Simulation summary

Within HSE06 on r²SCAN+rVV10 geometries, P42/nmc-phase Hf0.5Zr0.5O2 with 6.25% Sn cation substitution and uncompensated vacancies on 1.56% of the O sites (stress-free, one quasi-random Hf15Zr15Sn2O63 cell) (remark: not checked against measurements) is found to have a calculated band gap Eg (counting any defect levels) of 3.99 eV.

Within HSE06 on r²SCAN+rVV10 geometries, tetragonal P42/nmc ZrO2 with Ti substituting 6.25% of the cations (clamped to the polar phase's (001) plane at -3% biaxial strain, in its own lowest orientation, one quasi-random Zr30Ti2O64 cell) (remark: not checked against measurements) is found to have a calculated band gap Eg (counting any defect levels) of 5.16 eV.

Within HSE06 on r²SCAN+rVV10 geometries, layered hexagonal (held flat) GaN with Gd on 8.33% of the cation sites (clamped to the wurtzite phase's (0001) plane at -2% biaxial strain, one quasi-random Ga44Gd4N48 cell) (remark: this method missed its lab check; 4f levels left out) is found to have a calculated band gap Eg (counting any defect levels) of 2.93 eV.

Within DFT (PBEsol), zinc blende AlN co-doped with 6.25% Zn and 2.08% W on the cation sites (stress-free, one quasi-random Al44Zn3WN48 cell) (remark: the same calculation in HSE06 missed its lab check) is found to have a calculated band gap Eg (counting any defect levels) of 1.89 eV.

Within HSE06 on r²SCAN+rVV10 geometries, polar orthorhombic (Pca21) HfO2 with Y on 3.12% of the cation sites, Gd on 3.12% of the cation sites and compensating vacancies on 1.56% of the O sites (stress-free, one quasi-random Hf30YGdO63 cell, uniform polarization reversal with the polar and spacer layers swapping roles) (remark: another path to the same state is lower; 4f levels left out) is found to have a calculated band gap Eg (at the transition state) of 5.10 eV.

perovskite SrTiO3 with 1 La for Sr and 1 Al for Ti in 4 formula units (lowest arrangement found, (001) film clamped to the lattice of SrVO3, space group P2) was studied in HSE06 on r²SCAN+rVV10 geometries (remark: not checked against measurements; for one orientation of the dopants), where its calculated band gap Eg equals 3.54 eV.

HfO2 (polar orthorhombic Pca2₁) doped with Er on 18.8% of the cation sublattice and charge-balanced by vacancies on 4.69% of O sites (stress-free, one quasi-random Hf26Er6O61 cell) was studied in HSE06 hybrid DFT (remark: not checked against measurements; the polar phase is strongly distorted; 4f levels left out), where its calculated band gap Eg (counting any defect levels) equals 5.55 eV.

Within HSE06 on r²SCAN+rVV10 geometries, charge-compensated B-doped HfO2, space group Pbcn (No. 60), 6.25% cation-site doping, 1.56% of O sites vacant (stress-free, one quasi-random Hf30B2O63 cell) (remark: not checked against measurements) is found to have a calculated band gap Eg (counting any defect levels) of 5.64 eV.

Within r²SCAN+rVV10, the polar AbA BcB configuration of parallel bilayer WS2 (under a vertical pressure of 2 GPa, sites lettered from the bottom, anions in capitals) (remark: not checked against measurements) is found to have a calculated band gap Eg of 1.34 eV.

Within DFT-LDA, O-deficient, Mn-doped monoclinic HfO2 (P21/c), 3.12% of cation sites holding Mn and 1.56% of O sites empty for charge neutrality (stress-free, one quasi-random Hf31MnO63 cell) (remark: not checked against measurements) is found to have a calculated band gap Eg (counting any defect levels) of 1.14 eV.

monoclinic (P21/c) HfO2 with Ca on 3.12% of the cation sites and compensating vacancies on 1.56% of the O sites (clamped to the polar phase's (111) plane at +2% biaxial strain, in its own lowest orientation, one quasi-random Hf31CaO63 cell) was studied in HSE06 on r²SCAN+rVV10 geometries (remark: not checked against measurements), where its calculated band gap Eg (counting any defect levels) equals 5.26 eV.

wurtzite AlN alloyed with Sc at 33.3% of the cation sites ((0001) film at -2% biaxial strain, one quasi-random Al32Sc16N48 cell) was studied in HSE06 on r²SCAN+rVV10 geometries (remark: this method missed its lab check), where its calculated band gap Eg (counting any defect levels) equals 4.85 eV.

Within G0W0@PBEsol on r²SCAN+rVV10 geometries, BeO in Fm-3m, cubic (remark: not checked against measurements; the rock-salt cell is probably only metastable; the structure is a saddle, not a minimum) is found to have a calculated band gap Eg of 11.27 eV. In the lab, BeO (wurtzite, P63mc) shows a band gap of 10.6 eV.

AlN, layered hexagonal, buckling suppressed by constraint, Sc dopant on 25% of cation sites (stress-free, one quasi-random Al36Sc12N48 cell) was studied in HSE06 on r²SCAN+rVV10 geometries (remark: this method missed its lab check), where its calculated band gap Eg (counting any defect levels) equals 3.07 eV.

Sc/V co-substituted rutile TiO2 (1 Sc and 1 V per 8 f.u., each replacing one Ti) (lowest arrangement found, stress-free, space group P1) was studied in r²SCAN+rVV10 (remark: not checked against measurements), where its calculated band gap Eg equals 2.01 eV.

Within r²SCAN+rVV10, an antiparallel SnS2/GaSe heterobilayer with AbbA BaC stacking (SnS2 on top) (sites lettered from the bottom, anions in capitals, strained to a common lattice) (remark: not checked against measurements) is found to have a calculated band gap Eg of 0.85 eV.

Al0.75Sc0.25N, layered hexagonal, buckling suppressed by constraint, La dopant on 8.33% of cation sites (clamped to the wurtzite phase's (0001) plane at -1% biaxial strain, one quasi-random Al32Sc12La4N48 cell) was studied in DFT-LDA (remark: the same calculation in HSE06 missed its lab check), where its calculated band gap Eg (counting any defect levels) equals 1.36 eV.

titanium-doped zinc blende Zn0.67Mg0.33O, 2.08% of cation sites, with vacancy compensation on 2.08% of cation sites (stress-free, one quasi-random Zn30Mg16TiO48 cell) was studied in r2SCAN meta-GGA (remark: the same calculation in HSE06 missed its lab check), where its calculated band gap Eg (counting any defect levels) equals 1.69 eV.

Within DFT (PBEsol), lanthanum and fluorine co-doped monoclinic ZrO2 (P21/c) with cation-site and anion-site dopant fractions of 3.12% and 1.56% respectively (stress-free, one quasi-random Zr31LaO63F cell) (remark: not checked against measurements) is found to have a calculated band gap Eg (counting any defect levels) of 3.63 eV.

titanium-doped HfO2 in the polar Pca2_1 phase, Ti on 6.25% of cation sites (stress-free, one quasi-random Hf30Ti2O64 cell, uniform polarization reversal with oxygen crossing the cation planes, through Pbcm) was studied in HSE06 on r²SCAN+rVV10 geometries, where its calculated band gap Eg (at the transition state) equals 4.74 eV.

Within HSE06 on r²SCAN+rVV10 geometries, perovskite-type BaTiO3 co-doped on the O sublattice with 1 N and 1 F per 8 formula units (lowest arrangement found, stress-free, space group Cm) (remark: not checked against measurements) is found to have a calculated band gap Eg of 3.31 eV.

Within DFT-LDA, monoclinic (P21/c) ZrO2 with Bi on 18.8% of the cation sites and compensating vacancies on 4.69% of the O sites (stress-free, one quasi-random Zr26Bi6O61 cell) (remark: not checked against measurements) is found to have a calculated band gap Eg (counting any defect levels) of 2.10 eV.

Within HSE06 on r²SCAN+rVV10 geometries, wz-AlN:Zn,Hf with 16.7% Zn and 16.7% Hf as percentages of all cation sites ((0001) film at -2% biaxial strain, one quasi-random Al32Zn8Hf8N48 cell) (remark: this method missed its lab check) is found to have a calculated band gap Eg (counting any defect levels) of 3.01 eV.

Within DFT-LDA, defective WZ GaN ([V_cation] = 2.08% of cation sites, [V_N] = 2.08% of N sites, mutually compensating) (stress-free, Ga47N47 cell) (remark: the same calculation in HSE06 missed its lab check) is found to have a calculated band gap Eg (counting any defect levels) of 0.57 eV.

Within HSE06 on r²SCAN+rVV10 geometries, Ti-doped antipolar orthorhombic Pbca HfO2 with 9.38% of the cation sites occupied by Ti (stress-free, one quasi-random Hf29Ti3O64 cell) (remark: not checked against measurements) is found to have a calculated band gap Eg (counting any defect levels) of 4.65 eV.

Within r²SCAN+rVV10, antipolar Pbca-ZrO2 with 3.12% of the host cations replaced by calcium and 1.56% of the oxygen sites left vacant to compensate (clamped to the polar phase's (111) plane at -3% biaxial strain, in its own lowest orientation, one quasi-random Zr31CaO63 cell) (remark: not checked against measurements) is found to have a calculated band gap Eg (counting any defect levels) of 4.13 eV.

Within DD-PBE0 on r²SCAN+rVV10 geometries, r-TiO2 (rutile phase) ((111) film clamped to the lattice of SnO2, space group Cc) (remark: not checked against measurements) is found to have a calculated band gap Eg of 3.46 eV.

Within HSE06 on r²SCAN+rVV10 geometries, Ce-doped m-Hf0.5Zr0.5O2 (P21/c), 6.25 cat% Ce (clamped to the polar phase's (001) plane at -3% biaxial strain, in its own lowest orientation, one quasi-random Hf15Zr15Ce2O64 cell) (remark: not checked against measurements) is found to have a calculated band gap Eg (counting any defect levels) of 4.38 eV.

Within HSE06 hybrid DFT, wz-ZnO:Li,Y with 4.17% Li and 4.17% Y as percentages of all cation sites (stress-free, one quasi-random Zn44Li2Y2O48 cell) (remark: this method missed its lab check) is found to have a calculated band gap Eg (counting any defect levels) of 2.64 eV.

Within DD-PBE0 on r²SCAN+rVV10 geometries, a rutile TiO2/ZrO2 (100) superlattice (2 and 1 cation planes in turn, stress-free, space group Pnn2) (remark: not checked against measurements; the rutile cell can't hold a distortion that may lower it) is found to have a calculated band gap Eg of 3.59 eV.

wz-AlN:Ca,Hf with 16.7% Ca and 16.7% Hf as percentages of all cation sites ((0001) film at -1% biaxial strain, one quasi-random Al32Ca8Hf8N48 cell) was studied in HSE06 on r²SCAN+rVV10 geometries (remark: this method missed its lab check), where its calculated band gap Eg (counting any defect levels) equals 2.95 eV.

Within HSE06 on r²SCAN+rVV10 geometries, wurtzite Al0.75Sc0.25N with substitutional Zn on 18.8% of cations, charge-compensated by N vacancies on 6.25% of the N sublattice (stress-free, one quasi-random Al27Sc12Zn9N45 cell, lowest unconstrained path found for polarization reversal in 48 formula units) is found to have a calculated band gap Eg (at the transition state) of 2.09 eV.